In8O11N [P1], middle pair / r²SCAN / lattice parameter a 7.888 Å / lattice parameter b 7.920 Å / length of lattice vector c 7.985 Å / minimum distance between the two nitrogen atoms 3.461 Å
MgGeO3 [C2/m, no. 12] / MACE-MPA-0 (machine-learned potential) (remark: without LO-TO splitting) / highest optical phonon frequency at Γ 736 cm^-1; vs observed: MgGeO3 (R-3): highest zone-centre phonon = 719 cm⁻¹ (powder, 293 K, Raman spectroscopy)
LuLaTe6 [Amm2], sheet, 1 layer / PBE+D3(BJ) (remark: doubtful) / electron work function 4.80 eV
In3Ga3AsSb5 [Cm] / PBE+D3 / E_form -0.16 eV per atom
Mg2SnSiN4 [Pc, no. 7] / SevenNet-0 (machine-learned potential) / Voigt–Reuss–Hill shear modulus 72.89 GPa / VRH Young's modulus 186.8 GPa / highest zone-center phonon frequency of the computed cell 808.9 cm^-1 / VRH Poisson's ratio 0.281 / speed of sound (longitudinal, polycrystalline) 7.590 km s⁻¹ / polycrystalline transverse sound velocity 4.188 km s⁻¹
zincblende ZnTe / GGA-PBE / theoretical electronic band gap 1.39 eV; vs observed: band gap = 2.26 eV
Sb2Se2Te [R3m], Br substituting for Te, under +2% of biaxial strain in the (0001) plane, 1 in 7 / r²SCAN+rVV10 (remark: doubtful: it includes the strain energy of another functional's geometry) / ΔE_sub -0.29 eV
YSc2AlN4 [R3m, no. 160] / GGA-PBE (remark: doubtful: the gap is so narrow that the bands may be crossed or inverted) / theoretical direct band gap 1.247 eV
YInSi2O7 [C2, no. 5] / optB88-vdW / atomic volume 12.8 Å³ per atom
KRbSn2O3 [R-3m, no. 166], In incorporated on the Sn sublattice (In_Sn), 1 in 8 / PBEsol+D3 (remark: doubtful) / total spin moment per cell 0.404 μB / maximum atom-resolved spin moment 0.148 μB
Ga3Al3PSb5 [P3m1], Sn substituting for Al (site 2 of 3), 1 in 9 / LDA (remark: doubtful) / ΔE_sub 0.96 eV
Ta2VN3 [P-6, no. 174], Hf incorporated on the Ta sublattice (Hf_Ta) (6-fold site), 8.33% Hf / r²SCAN+rVV10 / electronic DOS in a window of about ±0.4 eV centered on the Fermi energy 0.173 states/eV per atom
InGa2N3 [P3m1, no. 156], Mg incorporated on the Ga sublattice (Mg_Ga) (site 2 of 4), 25% Mg / GGA-PBEsol / lattice parameter a 3.304 Å / length of lattice vector c 16.45 Å / average nearest-neighbor distance at the 4-coordinate dopant site 2.072 Å / change in average atomic volume 2.038 %
Ta2CuAl [Pmmm, no. 47] / GGA-PBE / bulk modulus 169 GPa
In3PSb2 [Imm2], (010) surface, 13.4 Å film / PBE+D3(BJ) / electron affinity 4.18 eV
ordered W0.5Mo0.5S2 [Pm, no. 6], freestanding sheet, 1 layer / revTPSS (remark: doubtful: it includes the strain energy of another functional's geometry) / E_form -0.87 eV per atom
beta-Ge3N4 [P63/m], (0001) surface, 6.2 Å film / GGA-PBE / electron affinity 4.96 eV
YScInN3 [P2/m] / GGA-PBEsol / bulk modulus 184 GPa
AlB2-type TaB2 [P6/mmm] / rev-vdW-DF2 / electronic DOS in a window of about ±0.2 eV centered on the Fermi energy 0.334 states/eV per atom / average vF 8.737 10⁵ m/s
Sb2STe2 [C2/m, no. 12] / LDA (remark: doubtful: it includes the strain energy of another functional's geometry) / E_form -0.17 eV per atom
θ-Al2O3 (001), 10.9 Å film / GGA-PBEsol / surface energy 1.67 J/m²; vs observed: Al2O3 (phase not stated): mean surface energy = 0.905 J/m² (face)
MnP-type FeP (100) [Pnma, no. 62], 5.1 Å film / GGA-PBEsol (remark: not the ground state) / net magnetic moment μ 0.60 μB per atom
fcc In, Cd at a substitutional site (Cd_In), 1 in 27 / optB86b-vdW / electronic DOS in a window of about ±0.4 eV centered on the Fermi energy 0.450 states/eV per atom
CoNi3Si8 [Pmmm, no. 47], neutral Ni vacancy (V_Ni) (site 1 of 2), 24-atom cell / r²SCAN / average outward movement of the atoms coordinating the defect site -0.110 Å / largest displacement magnitude among host-lattice atoms 0.141 Å
SnCuO2, freestanding sheet / GGA-PBEsol / electron work function 5.17 eV
FeIr3 [Pm-3m], (111) surface, 4.3 Å film / GGA-PBEsol (remark: doubtful) / average distance from each atom to its closest neighbor 2.506 Å / separation of the film's two opposite outermost atomic planes 2.083 Å / smallest interatomic separation 2.506 Å
ordered Hf0.25Ti0.75N (010) [C2/m, no. 12], 7.6 Å film / MACE-MPA-0 (machine-learned potential) / surface energy 2.54 J/m²
Sr2CuO2I2, La incorporated on the Sr sublattice (La_Sr) in a sheet, 12.5% La / GGA-PBE / electronic DOS in a window of about ±0.4 eV centered on the Fermi energy 0.108 states/eV per atom
ordered MgS0.25Se0.75 (11-20) [P-6m2, no. 187], 11.1 Å film / PET-OMat-S (machine-learned potential) / surface energy 0.40 J/m²
CuAgIn2S4 [P-4m2, no. 115] / r²SCAN+D3(BJ)-ATM / theoretical widest DOS gap near the Fermi level EF 0.380 eV / theoretical energy gap between occupied and unoccupied states 0.380 eV
rocksalt InP (001), 8.3 Å film / GGA-PBE / electronic DOS in a window of about ±0.2 eV centered on the Fermi energy 0.594 states/eV per atom
Cd5S2SeTe2 [Cm, no. 8] / GGA-PBEsol / lattice parameter a 7.524 Å / lattice parameter b 4.344 Å / length of lattice vector c 17.96 Å